Sn2ZnCuO6 in R3, no. 146 by vdW-DF-cx => electronic density of states near the Fermi level (within about 0.2 eV) 0.409 states/eV per atom, DOS spin polarization near EF -99.59 %, highest spin moment of any atom 0.592 μB
TiNi2In in Fm-3m, +1.5% biaxial strain in the (001) plane, other dimensions held by LDA => electronic density of states near the Fermi level (within about 0.2 eV) 0.861 states/eV per atom, ⟨vF⟩ 2.797 10⁵ m/s, total energy per atom referenced to zero strain 7.125 meV/atom, mean in-plane stress σ∥ (positive = tensile) 5.421 GPa
NiAs-type MnSb in P63/mmc, -2% biaxial strain in the (0001) plane by PBE => electronic density of states near the Fermi level (within about 0.2 eV) 0.640 states/eV per atom, DOS spin polarization near EF -16.07 %, highest spin moment of any atom 3.132 μB, total energy per atom referenced to zero strain 6.138 meV/atom, mean in-plane stress σ∥ (positive = tensile) -2.354 GPa; vs lab value: unstrained MnSb (P63/mmc): ordered moment = 3.3 μB (powder, for Mn, 293 K, form factor extrapolated to H = 0, neutron diffraction)
B1 GdN by PW91 => electronic density of states near the Fermi level (within about 0.2 eV) 0.046 states/eV per atom, DOS spin polarization near EF 85.55 %, highest spin moment of any atom 7.122 μB; vs lab value: GdN (Fm-3m): ordered moment = 7 μB (film, 79.4 nm, for Gd, SQUID saturation magnetisation)
HfTa3C4 in Pm-3m, on the lattice of Ta3NbC4 by revPBE => electronic density of states near the Fermi level (within about 0.2 eV) 0.279 states/eV per atom
RhCuAl in Pmmm, on the lattice of CoCuAl by PBEsol => electronic density of states near the Fermi level (within about 0.2 eV) 0.769 states/eV per atom
NiIrRu2 in P2/m, no. 10, at a pressure of 20 GPa by PBE => electronic density of states near the Fermi level (within about 0.2 eV) 1.171 states/eV per atom, ⟨vF⟩ 4.024 10⁵ m/s
CoSb2Te4, sheet, +0.75% biaxial strain in its plane by PBE (remark: doubtful) => electronic density of states near the Fermi level (within about 0.2 eV) 0.467 states/eV per atom
VMoTa2C4 in C2/m, no. 12, (001) plane strained biaxially by -1% by r²SCAN => electronic density of states near the Fermi level (within about 0.2 eV) 0.340 states/eV per atom, total energy per atom referenced to zero strain 4.597 meV/atom, mean in-plane stress σ∥ (positive = tensile) -7.208 GPa
α-Sn in Fd-3m, +1% biaxial strain in the (111) plane by RPBE => electronic density of states near the Fermi level (within about 0.2 eV) 0.046 states/eV per atom
NbSSe in P-3m1, on the lattice of MoSSe by GFN1-xTB (tight binding) (remark: doubtful: it relaxed to a cell whose proportions differ from the given one's by over 8%) => electronic density of states near the Fermi level (within about 0.2 eV) 1.564 states/eV per atom
PtNiGeSi in P21/m by RPBE => electronic density of states near the Fermi level (within about 0.2 eV) 0.369 states/eV per atom
SnC in Cm by PW91 (remark: doubtful) => electronic density of states near the Fermi level (within about 0.2 eV) 0.337 states/eV per atom
ScB5P in P4mm, no. 99, lattice parameters set to SmB5P values by r²SCAN => electronic density of states near the Fermi level (within about 0.2 eV) 0.383 states/eV per atom
L12 PdCu3 in Pm-3m, -4.5% biaxial strain in the (001) plane, other dimensions held by PBE => electronic density of states near the Fermi level (within about 0.2 eV) 0.329 states/eV per atom, ⟨vF⟩ 7.611 10⁵ m/s
PbSi2 in C2/m, no. 12, lattice parameters set to SnSi2 values by PBE (remark: doubtful) => electronic density of states near the Fermi level (within about 0.2 eV) 0.078 states/eV per atom
ordered W0.5Mo0.5N in Pmma, no. 51 by LDA => electronic density of states near the Fermi level (within about 0.2 eV) 0.437 states/eV per atom
TiNi in R-3m, no. 166 by PBEsol => electronic density of states near the Fermi level (within about 0.2 eV) 1.215 states/eV per atom, ⟨vF⟩ 2.516 10⁵ m/s
L12 Pt3Ni by r²SCAN => electronic density of states near the Fermi level (within about 0.2 eV) 1.329 states/eV per atom, DOS spin polarization near EF -46.24 %, highest spin moment of any atom 1.019 μB
Al2NiRu in P4/mmm, no. 123, +1.5% [100]/[001] shear strain by WC => electronic density of states near the Fermi level (within about 0.2 eV) 0.351 states/eV per atom, ⟨vF⟩ 5.278 10⁵ m/s
ordered Zr0.5Hf0.5N in Pmmn, no. 59 by LDA => electronic density of states near the Fermi level (within about 0.2 eV) 0.293 states/eV per atom
In2Ag3Au in P-6m2, no. 187 by PBE => electronic density of states near the Fermi level (within about 0.2 eV) 0.227 states/eV per atom
L10 CuAu, (001) plane strained biaxially by +2% by PBEsol => electronic density of states near the Fermi level (within about 0.2 eV) 0.318 states/eV per atom, ⟨vF⟩ 10.89 10⁵ m/s, total energy per atom referenced to zero strain 2.792 meV/atom, mean in-plane stress σ∥ (positive = tensile) 1.459 GPa
cubic Laves phase Al2Lu in Fd-3m, no. 227, lattice parameters set to ScAl2 values by LDA => electronic density of states near the Fermi level (within about 0.2 eV) 0.624 states/eV per atom
CoSi in Fm-3m, no. 225 by PBE => electronic density of states near the Fermi level (within about 0.2 eV) 0.754 states/eV per atom, ⟨vF⟩ 4.281 10⁵ m/s, total-energy difference E − E_P213 702.2 meV/atom
Ru4NbTaTi2 in P4/mmm, no. 123, +2% [110] uniaxial strain by r²SCAN (remark: doubtful) => electronic density of states near the Fermi level (within about 0.2 eV) 0.765 states/eV per atom
SnBi in Fm-3m, no. 225, +2% [110] uniaxial strain by RPBE (remark: doubtful: the k-mesh, or the interpolation on it, may be too coarse) => electronic density of states near the Fermi level (within about 0.2 eV) 0.653 states/eV per atom, ⟨vF⟩ 12.12 10⁵ m/s
Mn3CdTe4 in P-3m1, no. 164 by PBEsol (remark: not the ground state) => electronic density of states near the Fermi level (within about 0.2 eV) 0.773 states/eV per atom, DOS spin polarization near EF -24.70 %, highest spin moment of any atom 3.672 μB
InSbTe3 in C2, on the lattice of BiSbTe3 by PBE => electronic density of states near the Fermi level (within about 0.2 eV) 0.261 states/eV per atom
Y3InO in Pm-3m by WC => electronic density of states near the Fermi level (within about 0.2 eV) 0.552 states/eV per atom
Ga2Au2S3Te, atomically thin sheet by PBEsol => electronic density of states near the Fermi level (within about 0.2 eV) 0.222 states/eV per atom
Hf2NTe in Pmm2, no. 25 by LAK => electronic density of states near the Fermi level (within about 0.2 eV) 0.394 states/eV per atom, ⟨vF⟩ 4.107 10⁵ m/s